rev-vdW-DF2 predicts that PdNiSi2(0 0 1) surface (P21/m) (17.5 Å thin film) has a vacuum work function of 4.79 eV.

PBEsol gives ScNi2 (Fd-3m) a lattice parameter a of 6.811 Å. In experiments on it, a = 6.926 Å (C15 Cu2Mg type).

PBEsol gives a neutral vacant O site (Va_O) (site 4 of 4) in Zn3Ta2O8 (C2/c) (supercell of 26 atoms) an average outward displacement of the defect's nearest neighbors of -0.149 Å and a maximum change in position of a host atom of 0.559 Å.

AM05 gives a neutral vacant O site (Va_O) (next to 2 Hf) in HfZrO4 (P-4m2) (pure-element reservoirs, 24-atom supercell) (remark: doubtful: it includes the strain energy of another functional's geometry) an E_form of 6.36 eV.

r2SCAN predicts that the (11-20) surface of Cd4S3Te (R-3m) (3.9 Å film) has an ionisation energy of 5.46 eV.

r2SCAN predicts that a neutral Hf vacancy in rock-salt HfN (Fm-3m) (32-atom cell, N-rich) (remark: doubtful: it includes the strain energy of another functional's geometry) has an E_form of -2.18 eV.

MACE-MPA-0 (machine-learned potential) gives Y4Bi3Sb (Pm-3m) a transverse elastic wave velocity in the polycrystal of 2.087 km/s and an elastic Debye temperature θD of 218.5 K.

PBEsol predicts that a neutral N-on-C antisite (N_C) in HfZr2CN2 (P-3m1) (supercell of 24 atoms) has an average DOS within approximately ±0.4 eV of the Fermi level of 0.299 states/eV per atom.

HSE06 gives an atomically thin sheet of InTe (R3m) (1-layer) an ionisation energy of 5.88 eV.

PBEsol predicts that Mg3ZnO4(11-20) surface (R-3m) (4.5 Å thin film) has an ionisation energy of 4.34 eV.

PBE predicts that MgZnTe2(11-20) surface (P3m1) (6.7 Å thin film) has an E_vac − E_CBM of 3.31 eV.

r2SCAN+rVV10 predicts that B2GaAl2P5 (R3m) has an effective mass of electrons of 0.37 m₀.

PBEsol predicts that rock salt PbSe(1 1 0) surface (8.6 Å thin film) has a ⟨dNN⟩ of 2.847 Å, a slab thickness d between the centres of the outermost atoms of 6.309 Å and a smallest interatomic separation of 2.841 Å.

r2SCAN predicts that ZrPtSi2(0 1 0) surface (Pmc21) (6.9 Å thin film) has a vacuum work function of 2.98 eV.

PBEsol predicts that cubic BaSnO3 (Pm-3m) has a bulk elastic modulus of 152 GPa. Measurements on BaSnO3 (Pm-3m) find a bulk modulus of 178 GPa (cubic perovskite, powder, high-pressure x-ray diffraction).

PBE+D3 gives La2AlGaO6 (R-3) a formation energy per atom of -3.00 eV/atom.

revPBE gives KRbCrF6 (F-43m) (remark: doubtful: it includes the strain energy of another functional's geometry) a mixing enthalpy with respect to Fm-3m Rb2CrF6 and Fm-3m K2CrF6 of 2.073 meV per atom.

LAK gives an atomically thin sheet of PbSn3O4 (Amm2) (2 layers thick) (remark: doubtful) an E_vac − E_CBM of 2.37 eV.

LDA gives Co3Pd4(1 0 0) surface (C2/m) (15.7 Å thin film) a ⟨dNN⟩ of 2.490 Å, a slab thickness d between the centres of the outermost atoms of 14.68 Å and a smallest interatomic separation of 2.454 Å.

r2SCAN gives hcp Pd (P63/mmc) an average DOS within approximately ±0.2 eV of the Fermi level of 2.158 states/eV per atom and an average vF of 2.416 10⁵ m/s.

r2SCAN predicts that ZrGeTe4(1 1 0) surface (Cmc21) (3.9 Å thin film) has an E_vac − E_CBM of 3.76 eV.

PBEsol gives a neutral vacant In site (Va_In) (site 2 of 2) in a sheet of InGaTe2 (supercell of 36 atoms) (remark: doubtful) a vacuum work function of 5.37 eV.

LDA predicts that InGaS3 (R3c) has a harmonic mean of the directional hole effective masses of 0.593 m₀, an arithmetic mean of the Voigt and Reuss shear moduli of 28.30 GPa, an isotropic Young's modulus in the Voigt–Reuss–Hill (VRH) scheme of 77.06 GPa, a c11 of 149.9 GPa, a c12 of 86.35 GPa and a c13 of 58.10 GPa.

r2SCAN predicts that Ga3PAs2(0 1 0) surface (Imm2) (12.0 Å thin film) has an E_vac − E_CBM of 3.95 eV.